Calculated properties

compound  symmetry  case  method  remark  result  lab value
ScNaGe₂O₆ pyroxene  -  -  r2SCAN  -  computed min. direct gap 4.54 eV  -
YCo2  P6/mmm  no spin  r2SCAN  -  cell volume per atom 17 Å³ per atom  YCo2 (Fd-3m): volume 15.65 Å³/atom (diffraction)
hexagonal RbNa₂ScF₆  P6₃  -  HSE06  -  computed VBM–CBM gap 8.8 eV  -
AlCaGeH  P4/nmm, #129  -  r2SCAN+rVV10  -  density 3.42 g/cc; E$_{hull}$ (compound itself excluded from the hull) 12 meV/atom; cohesion energy 3.64 eV atom⁻¹  -
KCsP$_3$  Fmmm, #69  -  LAK  -  heat of formation -0.6 eV atom⁻¹  -
Sn$_4$RhLi  I4/mcm, #140  -  PBE  -  net spin moment 0.0 μ_B/atom  -
TiFeCsO$_4$  Pna2$_1$, #33  -  r2SCAN+U  -  heat of formation -2.5 eV atom⁻¹  -
Rb$_2$Ba$_2$O$_6$  I2$_1$3, #199  -  r2SCAN  the crystal is unstable  reaction energy for O$_2$ evolution 0.80 eV per molecule  -